DFT results

Formula  Symmetry  System  Functional  Result  experiment
rock-salt InN  Fm-3m  started as Cmcm  GFN1-xTB (tight binding)  volume 14.3 Å³ per atom  InN (P63mc): volume 15.39 Å³/atom (diffraction)
cubic KMnF3  -  -  SevenNet-0 (machine-learned potential)  volume 15.5 Å³ per atom  volume 14.68 Å³/atom (240 K, diffraction)
As2SbTe2S  P-3m1, #164  -  r2SCAN  density 6.186 g/cm³; mean distance to the nearest neighbour 2.872 Å; lattice constant a 3.821 Å; lattice constant c 11.86 Å; mean distance from the As site to its 6 nearest neighbours 2.776 Å  -
Ba2CaTeO6  Fm-3m, #225  -  PBEsol  volume 14.8 Å³ per atom  -
tantalum niobium vanadium oxide (TaNb2VO10)  Amm2, #38  -  CHGNet 0.3.0 (machine-learned potential)  volume 17.3 Å³ per atom  -
lead yttrium niobium oxide (Pb2YNbO6)  Fm-3m, #225  -  r2SCAN  calculated band gap 2.72 eV  -
Cu2S  Pn-3m  -3% biaxial strain in the (001) plane  MACE-MPA-0 (machine-learned potential)  energy relative to the unstrained cell 0.726 meV/atom; mean in-plane stress, positive in tension -0.163 GPa  -
intermetallic AgCu3Co2Bi2  R3m, #160  -  MACE-MPA-0 (machine-learned potential)  shear modulus (Hill average) 18.19 GPa; Young's modulus (Hill average) 49.86 GPa; elastic constant C11 107.8 GPa; elastic constant C12 69.93 GPa; elastic constant C13 43.33 GPa; elastic constant C33 72.60 GPa  -
Ge5SSe2Te2  P1, #1  -  SevenNet-l3i5 (machine-learned potential)  formation energy -0.16 eV per atom  -
In4PAs3  P3m1  -  PET-OMat-S (machine-learned potential)  bulk modulus 50 GPa  -
zirconium platinum silicide (ZrPtSi2)  Pmc21, #26  -2% uniaxial strain parallel to [010]  PBEsol  longest distance from Si to its first shell of neighbours 3.087 Å; mean transverse strain 0.979 %  -
rubidium palladium selenide (Rb2Pd3Se4)  Fddd, #70  +1% [010] uniaxial strain, lateral dimensions fixed  LAK  calculated smallest direct gap 1.326 eV  -
Ni3S2  R32  -  rev-vdW-DF2  calculated band gap 0.00 eV  band gap 0 eV (a metal, no gap)
tungsten molybdenum oxide (WMoO6)  -  isolated sheet, both in-plane lattice constants changed by +0.75%  PBE  energy relative to the unstrained cell 0.799 meV/atom; mean in-plane stress, positive in tension 1.283 N/m  -
Zn3GeO4  R3m  -  rVV10  formation energy -1.39 eV per atom  -
copper aluminum boride (CuAl2B6)  C2/m, #12  (001) in-plane biaxial strain of -3.6%  PBEsol  lattice constant a 7.957 Å; lattice constant b 2.896 Å; lattice constant c 6.385 Å; density 4.137 g/cm³; mean distance to the nearest neighbour 1.885 Å; shortest distance from Al to its first shell of neighbours 2.262 Å  -